According to PBE0-D3(BJ)/SMD//B3LYP-D4 with no outer waters and a literature proton hydration energy, the aqueous equilibrium [TaO(OH)3(H2O)2] + NO3⁻ + H⁺ ⇌ [Ta(NO3)(OH)4(H2O)] + H2O (ligand, in any protonation state: nitrate) (remark: not checked against measurements, and ωB97M-V/SMD's mean absolute error on binding constants is 8.1 log units) has a log10 of the equilibrium constant at 25 °C of 4.4.
Measurements on Li2AgAl (F-43m) find a = 6.35 Å. According to r2SCAN, cubic Li2AgAl (F-43m) has a lattice constant a of 6.272 Å.
According to HISS, the N_O defect in amorphous InGaZnO4 (original site bonds O–Ga 1.84 Å, O–Zn 1.96 Å, O–In 2.19 Å, EF = E_CBM, chemical potentials from ½N2 and ½O2) (remark: a learned potential made the glass; not checked against measurements, and a related check on crystals missed; one site in one model; includes a lasting rearrangement of the glass) has a formation energy (charge +1) of 6.42 eV and a formation energy (charge -1) of 3.88 eV.
At the scalar-relativistic Hartree-Fock level, the helium–bismuth neutral-atom pair in isolation (lowest-energy state found, with respect to the isolated atoms) (remark: not checked against measurements) shows an interaction energy (0.1 Å apart) of 10045.7 eV, an interaction energy (0.125 Å apart) of 6831.1 eV, an interaction energy (0.15 Å apart) of 4853.9 eV, an interaction energy (0.2 Å apart) of 2710.1 eV, an interaction energy (0.25 Å apart) of 1687.5 eV and an interaction energy (0.3 Å apart) of 1126.6 eV.
According to r²SCAN+rVV10, the reaction SiH2CH3* → SiH* + CH4(g) (elimination from an adsorbed fragment; the group's CH3 leaves with one of its own H atoms) at two bonded surface atoms (Ge-SiH2CH3 and Ge-H) on H/Ge(110) surface, H-covered everywhere but the reaction site (periodic surface cell, 1.36 nm²) has a zero-point correction to the activation barrier (from the start of the path) of -0.07 eV and a zero-point correction to the reaction energy (to the separated products) of -0.02 eV.
At the RPBE level, Cl substituting for Co at the coincidence interface of Si-terminated CoSi2(111) with N-terminated WC-type TaN(0001) (area per solute 0.86 nm², supercell with 7:12 surface cells, rotation angle 10.9°, in-plane strains in TaN of -2.2% and -2.2%) (remark: not checked against measurements; an idealized interface, with no sites tried inside the TaN; a lower structure may exist; the clean interface may be only metastable) shows a segregation energy from a substitutional site in bulk CoSi2 (negative if bound) (most stable site) of -1.48 eV.
According to LDA on r²SCAN+rVV10 geometries, an m-ZrO2 (-101) slab in vacuum (P21/c, 8 cation layers) (double-sided H2O adsorption, 2 per side per 35 Å² cell) (remark: the same calculation in r2SCAN+rVV10 missed its lab check) has a surface energy (mean of both faces, relative to the crystal and free H2O at 0 K) of -0.03 J/m2 and an energy change from the bare film (per H2O taken up, negative if favorable) of -1.710 eV.
At the HSE06 on r²SCAN geometries level, an O atom (of a hydroxyl; neighbours Ga at 1.88 Å (which has 5 O), Ga at 1.92 Å (5 O); H at 1.012 Å; 1.01 Å from the defect) at interstitial H (charge -1; as a hydroxyl; nearest metals Ga at 2.0 Å, Ga at 2.5 Å, Ga at 2.5 Å, Ga at 3.1 Å and Ga at 3.7 Å) in amorphous Ga2O3 (a-Ga2O3) (remark: such values missed their lab check; a learned potential made the glass; metals trap two of the electrons, and in HSE06 such forms are almost never as stable as charge +1) shows a quadrupole coupling C_Q of ¹⁷O of 5.94 MHz and a field-gradient asymmetry η of 0.72.
According to transition-state theory on ωB97M-V//r²SCAN+rVV10, the reaction Mo(CO)6 → Mo(CO)5* + CO at a full inhibitor layer of acetylacetone (enol) (bound by Hacac + OH* → C5H7O2* + H2O; 3.6 per nm²), less one molecule per cell, on amorphous Al2O3 film surface with an areal OH density of 7.2/nm² (10 Pa gas pressure, 1.11 nm² cell) (remark: not checked against measurements; one patch of a glass that a learned potential made; the slab has a lower form; with estimated vibrations) has a log10 of the rate constant of the reaction from the adsorbed state in s⁻¹ (250 °C) of -1.2.
At the r²SCAN with spin–orbit coupling + a Boltzmann size-effect model level, fcc gold (monocrystalline, zero surface specularity, mean over crystallographic orientations) (remark: not checked against measurements) shows a square-wire resistivity at 295 K (5 nm wide) of 19.9 μΩ cm, a square-wire resistivity at 295 K (10 nm wide) of 11.6 μΩ cm, a square-wire resistivity at 295 K (20 nm wide) of 7.37 μΩ cm and a square-wire resistivity at 295 K (50 nm wide) of 4.81 μΩ cm.
At the transition-state theory on r²SCAN+rVV10 level, HfCl4 adsorbed on a full inhibitor layer of isopropanol (bound by iPrOH → C3H7O* + ½ H2; 3.8 per nm²), less one molecule per cell, on clean Ru(0001) (simulation cell cross-section 1.57 nm²) (remark: not checked against measurements; the inhibitors move aside, over an unknown barrier; with estimated vibrations) shows a Arrhenius activation energy of molecular desorption (250 °C) of 3.31 eV, a log10 of the prefactor of molecular desorption in s⁻¹ (250 °C) of 17.0, a log10 of the rate constant of molecular desorption in s⁻¹ (150 °C) of -22.5, a log10 of the rate constant of molecular desorption in s⁻¹ (250 °C) of -14.9 and a log10 of the rate constant of molecular desorption in s⁻¹ (350 °C) of -9.8.
At the HSE06 level, vanadium (V, which isn't a vacancy) on Si's site in beta-Si3N4 (P63/m) (net spin 2 μB at charge -1 and 3 μB at charge -2) shows a mass-weighted displacement ΔQ between the charge states (-1/-2) of 1.07 amu^½ Å and a largest displacement of an atom between the charge states (-1/-2) of 0.11 Å.